DFT results

PET-OMAD-S (machine-learned potential) run on B2 RuAl (Pm-3m) finished: volume = 13.2 Å³/atom [expt.: volume 13.39 Å³/atom (diffraction)]
HSE06 hybrid DFT run on ZnS (P63mc) finished: calculated band gap = 3.29 eV [expt.: ZnS (zincblende, F-43m): band gap 3.7 eV (300 K)]
MS-PBEl run on Li2CaOS (P4/mmm) finished: hole mass (harmonic mean over directions) = 0.778 m_e
r2SCAN meta-GGA run on Heusler MnCo2Si, biaxially strained by +1% in the (001) plane finished: magnetic moment = 1.25 μB/atom [expt.: unstrained MnCo2Si (L2_1 full Heusler, Fm-3m): saturation moment per atom 1.275 μB]
HSE06 hybrid DFT run on BaCuO2 (Cmcm, no. 63) finished: calculated band gap = 2.50 eV
HSE06 hybrid DFT run on NaCuS (P63/mmc, no. 194) finished: calculated smallest direct gap = 1.563 eV
r2SCAN meta-GGA run on SiO2 (I4/m) finished: volume = 9.4 Å³/atom [expt.: SiO2 (P3221): volume 12.55 Å³/atom (diffraction)]
HISS run on KAsS2 (P-3m1, no. 164) finished: bulk modulus = 52 GPa
HSE06 hybrid DFT run on YW2B6 (P6/mmm, no. 191) finished: calculated band gap = 0.00 eV
SOGGA run on CuTl3Sb2Te2 (P-4m2) finished: volume = 33.1 Å³/atom
r2SCAN meta-GGA run on ordered AlAs0.8Sb0.2 (I-4m2, no. 119) (remark: without LO-TO splitting) finished: highest zone-center phonon = 383 cm-1
DFT (PBEsol) run on MoAs2 (C2/m, no. 12), pressurized to 5 GPa finished: calculated band gap = 0.00 eV [expt.: MoAs2 (C2/m) at ambient pressure: band gap 0 eV (a metal, no gap)]
PET-OMat-S (machine-learned potential) run on LuPd2Au (C2/m, no. 12) finished: highest zone-centre vibration of the computed cell = 162.7 cm⁻¹
SevenNet-l3i5 (machine-learned potential) run on Zr6CO5 (P4/mmm, no. 123) finished: shear modulus (Hill average) = 76.25 GPa, Young's modulus (Hill average) = 205.3 GPa, elastic constant C11 = 351.2 GPa, elastic constant C12 = 238.6 GPa, elastic constant C13 = 141.2 GPa, elastic constant C33 = 297.4 GPa
PBEsol+U run on CrGaV2O8 (C2/m, no. 12) finished: largest spin moment on one atom = 2.969 μB
DFT (PBEsol) run on TiW2CN2 (Cm, no. 8) finished: formation energy = -0.88 eV/atom
r2SCAN meta-GGA run on ZrVAg (P4/nmm), at 7.5 GPa finished: volume = 16.8 Å³/atom
HSE06 hybrid DFT run on LiInSeTe (R3m) finished: calculated smallest direct gap = 1.833 eV
PET-OMat-S (machine-learned potential) run on Cu2SnTe3 (Imm2, no. 44), pressurized to 1.5 GPa (remark: without LO-TO splitting) finished: highest zone-center phonon = 181 cm-1
BEEF-vdW run on NbNS (Immm) finished: volume = 14.7 Å³/atom
optB88-vdW run on InGeSbSe4 (R3m, no. 160), under +6.75% shear between [11-20] and [0001] finished: energy relative to the unstrained cell = 6.572 meV/atom, shear stress = 1.148 GPa
r2SCAN meta-GGA run on ordered GaP0.25As0.5Sb0.25 (P-42m, no. 111) finished: density = 5.130 g/cm³, mean distance to the nearest neighbour = 2.447 Å, lattice constant a = 5.733 Å, lattice constant c = 5.726 Å, mean distance from the Ga site to its 4 nearest neighbours = 2.483 Å
HSE06+BSE run on scheelite ZrGeO4, biaxially strained by +0.75% in the (001) plane finished: binding energy of the lowest direct exciton = 0.465 eV, energy of the lowest bright exciton = 5.333 eV, refractive index at 589 nm with excitons = 2.197
DFT (PBEsol) run on CdPbTeO6 (P312) finished: electron effective mass = 0.18 m_e